{"formula": "Co₂RhNiP₂", "sg": "P-62m, #189", "xc": "PBEsol", "net magnetic moment μ [μ_B/atom]": 0.13}
{"formula": "Sn₂Sb₂Se₅", "sg": "Cm, #8", "xc": "PBEsol", "a-axis lattice constant [Å]": 13.00, "cell length b [Å]": 5.810, "lattice constant c [Å]": 9.200, "theoretical density [g/cm^3]": 5.894, "mean distance to the closest neighbouring atom [Å]": 2.778, "conventional unit-cell parameter β [°]": 134.7}
{"formula": "FeCoNi₂B₄", "sg": "Pm, #6", "xc": "r2SCAN", "remark": "doubtful: it includes the strain energy of another functional's geometry", "heat of formation [eV per atom]": -0.24}
{"formula": "GeCO₄", "sg": "F-43m, #216", "xc": "GW (G₀W₀@PBE)", "calculated minimum direct band gap [eV]": 5.950}
{"formula": "Ca₂TaSnO₆", "sg": "P4/mmm, #123", "case": "under 2.5 GPa", "xc": "PBE", "a-axis lattice constant [Å]": 4.036, "lattice constant c [Å]": 8.138, "theoretical density [g/cm^3]": 5.961, "mean distance to the closest neighbouring atom [Å]": 2.170, "average distance from the Ca site to its 12 nearest neighbors [Å]": 2.862}
{"formula": "indium (In)", "sg": "Pm-3m, #221", "xc": "PBE", "remark": "doubtful", "V/N [Å^3/atom]": 28.9, "expt.": "In (I4/mmm): volume = 26.14 Å³/atom (diffraction)"}
{"formula": "La₃ScAg₄", "sg": "Im-3m, #229", "xc": "PET-OMat-S (machine-learned potential)", "V/N [Å^3/atom]": 26.3}
{"formula": "Pt", "sg": "Fm-3m", "xc": "LDA", "electronic density of states near the Fermi level (within about 0.2 eV) [states/eV per atom]": 1.729, "avg. Fermi velocity vF [10⁵ m/s]": 4.473, "Voigt–Reuss–Hill shear modulus [GPa]": 68.91, "Young's modulus E in the Hill approximation [GPa]": 192.3, "single-crystal elastic constant C11 [GPa]": 380.3, "single-crystal elastic constant C12 [GPa]": 271.0, "expt.": "shear modulus = 61 GPa (fcc), Young's modulus = 168 GPa (293 K), C11 = 348.7 GPa (single crystal, 300 K, inelastic X-ray scattering), C12 = 250.7 GPa (single crystal, 300 K)"}
{"formula": "ordered CdS₀.₅Se₀.₅", "sg": "Cm, #8", "xc": "LDA", "CBM effective mass [mₑ]": 0.07}
{"formula": "eta-AuSn₄", "sg": "Ccce, #68", "case": "under biaxial strain of -0.8% in the (010) plane", "xc": "PBE", "V/N [Å^3/atom]": 25.9, "expt.": "unstrained AuSn4 (Aea2): volume = 24.84 Å³/atom (diffraction)"}
{"formula": "anatase (titanium dioxide)", "case": "under biaxial strain of +1% in the (110) plane", "xc": "GFN1-xTB (tight binding)", "remark": "doubtful", "hole conductivity effective mass (directional harmonic mean) [mₑ]": 1.239, "expt.": "unstrained TiO2 (anatase, I41/amd): hole mass = 0.8 m_e (298 K)"}
{"formula": "CoCu", "sg": "Cmmm", "xc": "PBEsol", "V/N [Å^3/atom]": 10.9}